Crystal & Space group & System & Method & Theoretical E$_{gap}$ [eV] & experiment \\
\hline
WO$_2$Cl$_2$ & Fmm2 & spin-paired calculation & r2SCAN+rVV10 & 2.8 & WO2Cl2 (Cc): band gap 2.8 eV (UV-vis diffuse reflectance) \\
wurtzite BeO & P6$_3$mc & - & DD-RSH-CAM & 11.7 & band gap 10.6 eV (wurtzite) \\
CaIn$_2$Te$_4$ & I422 & - & HSE06 & 1.4 & - \\
Li5CuTe3 & Imm2 & - & r²SCAN & 2.2 & - \\
Cs$_2$NaTaTe$_4$ & C2 & - & HSE06 & 2.1 & - \\
Br$_2$O & I4$_1$/amd & - & r2SCAN+D4 & 0.5 & - \\
Pb$_4$O(BO$_3$)(PO$_4$) & P2$_1$/c & - & r2SCAN+rVV10 & 3.2 & - \\
Gd$_2$MgSiO$_6$ & P2$_1$/c & - & PBE & 3.3 & - \\